{"formula": "Ti15TaO32", "sg": "P-4m2", "xc": "r2SCANh", "magnetization M [μB per atom]": 0.0}
{"formula": "Ag", "sg": "Fm-3m, #225", "case": "no spin", "xc": "DFT (r2SCAN)", "crystallographic density Dx [g/cm3]": 10.36, "atomisation energy per atom [eV per atom]": 2.87, "N(EF) [per eV per atom]": 0.259, "expt.": "Ag (Fm-3m): cohesive energy = 284 kJ/mol, or 2.94 eV per atom (0 K); Ag (cubic close-packed, Fm-3m): density = 10.5 g/cm³"}
{"formula": "stannite ZnAg2GeS4", "xc": "hybrid DFT (HSE06)", "calculated Eg (direct) [eV]": 1.75, "expt.": "band gap = 2.5 eV (tetragonal)"}
{"formula": "GaCdSbS", "sg": "Pca21, #29", "xc": "r2SCAN+rVV10", "calculated VBM–CBM gap [eV]": 1.0}
{"formula": "HgRb2F4", "sg": "I4/mmm, #139", "case": "(110) slab", "xc": "DFT (r2SCAN)", "remark": "may be polar", "E_surf [J/m2]": 0.7}
{"formula": "PbPd2BaAs", "sg": "I4/mmm, #139", "case": "(110) slab", "xc": "DFT (r2SCAN)", "E_surf [J/m2]": 0.7}
{"formula": "NiP", "sg": "Pbca, #61", "case": "(010) slab", "xc": "the study of adsorption in HSE06+D4 (starting from r2SCAN's structures)", "adsorption energy E_ads of COOH calculated using HSE06 with the D4 dispersion correction [eV]": -1.14}
{"formula": "CuUSb2", "sg": "P21/m, #11", "xc": "r2SCAN+rVV10", "atomic volume [Å³/atom]": 23}
{"formula": "V6MnGe", "sg": "Pmna", "xc": "DFT (r2SCAN)", "magnetization M [μB per atom]": 0.0}
{"formula": "PtBaAs2", "sg": "Cmcm, #63", "xc": "DFT (r2SCAN)", "enthalpy of formation [eV per atom]": -1.0}
{"formula": "CuKO", "sg": "I4/mmm, #139", "xc": "an optimally tuned hybrid (PBE-based, with a spin-orbit correction)", "min. direct gap minus Eg (optimally tuned hybrid DFT) [eV]": 0.00}
{"formula": "AlCo4Fe3", "sg": "P4/mmm, #123", "case": "(112) slab", "xc": "DFT (r2SCAN)", "E_surf [J/m2]": 2.7}
{"formula": "Fe6Ge2B", "sg": "P-62m", "case": "(10-10) surface", "xc": "DFT (r2SCAN)", "E_surf [J/m2]": 1.6}
{"formula": "Cd2MgO3", "sg": "P-3m1, #164", "xc": "HSE06 with spin-orbit coupling where it matters, at 300 K", "conduction-band DOS effective mass from HSE06 [m_0]": 0.23}
{"formula": "CdAl4As4S", "sg": "Cm", "xc": "DFT (r2SCAN)", "calculated VBM–CBM gap [eV]": 2.1}
{"formula": "FeCo6Ga3", "sg": "P21/m", "xc": "DFT (r2SCAN)", "elongation of the equilibrium crystal shape": 1.004, "equilibrium morphology flatness": 1.03, "average surface energy γ_avg of the Wulff particle [J/m2]": 1.99, "formation energy of a 5 nm nanoparticle [eV per atom]": 0.037, "sphericity Ψ of the equilibrium particle shape": 0.93}
{"formula": "Mg4Ti5TaO16", "sg": "P1", "xc": "DFT (r2SCAN)", "crystallographic density Dx [g/cm3]": 4.44, "formation energy with respect to competing phases [meV per atom]": 57, "atomisation energy per atom [eV per atom]": 6.38}
{"formula": "CdCa2P2", "sg": "Cmc21, #36", "xc": "DFT (r2SCAN)", "calculated VBM–CBM gap [eV]": 1.6, "expt.": "optical gap = 1.98 eV (at an unstated temperature, by optical measurements)"}
{"formula": "Ga6Ba4O13", "sg": "Iba2, #45", "xc": "hybrid DFT (HSE06)", "calculated VBM–CBM gap [eV]": 4.5}
{"formula": "Hf2ZrN", "sg": "Cmmm", "case": "neutral N vacancy", "xc": "DFT (r2SCAN)", "total magnetic moment difference (cell with one vacancy minus perfect cell) [μ_B]": 0.00}
{"formula": "Al12Fe7", "sg": "P-1, #2", "case": "(101) slab", "xc": "DFT (r2SCAN)", "work function [eV]": 4.2}
{"formula": "LuFe2Si2", "sg": "I4/mmm", "xc": "DFT (r2SCAN)", "largest atomic magnetic moment [μ_B]": 2.56, "magnetisation μ0M [T]": 0.77, "magnitude of the spin polarisation P at the Fermi energy [%]": 5, "energy of the lowest non-ferromagnetic order relative to the ferromagnetic state [meV per magnetic atom]": 44}
{"formula": "Sn2InNa", "sg": "P212121, #19", "xc": "r2SCAN+rVV10", "G-modulus [GPa]": 21, "modulus of elasticity [GPa]": 52}
{"formula": "rock-salt ZrC", "sg": "Fm-3m", "case": "(100) surface", "xc": "DFT (r2SCAN)", "NH3 adsorption energy ΔE_ads in the molecular state from r2SCAN [eV]": -0.78}
{"formula": "HfTa3C2", "sg": "P-3m1", "xc": "DFT (r2SCAN)", "G-modulus [GPa]": 94, "modulus of elasticity [GPa]": 249}
{"formula": "Zr3SiN", "sg": "Cmcm, #63", "case": "(130) slab", "xc": "DFT (r2SCAN)", "energy of fluorine adsorption with the regularized-restored SCAN (r²SCAN) functional [eV]": -3.104}
{"formula": "AgCu4Tb", "sg": "F-43m, #216", "xc": "DFT (r2SCAN)", "atomic volume [Å³/atom]": 15}
{"formula": "YSb3Te6", "sg": "R3m, #160", "case": "neutral Sb vacancy defect (Vac_Sb)", "xc": "r2SCAN+rVV10", "total magnetic moment difference (cell with one vacancy minus perfect cell) [μ_B]": 0.00}
{"formula": "Ta2Ge", "sg": "Pnma, #62", "xc": "DFT (LDA)", "bulk elastic modulus [GPa]": 222}
{"formula": "GeTe2", "sg": "P21/c", "xc": "r2SCAN+rVV10", "atomic volume [Å³/atom]": 36}
{"formula": "hexagonal Al2CaO4", "xc": "DFT (r2SCAN)", "enthalpy of formation [eV per atom]": -3.3, "expt.": "Al2CaO4 (P21/c): formation enthalpy = -2321.3 kJ/mol (298 K)"}
{"formula": "ZnInGaO4", "sg": "P21/m", "case": "(001) surface", "xc": "DFT (r2SCAN)", "E_surf [J/m2]": 0.5}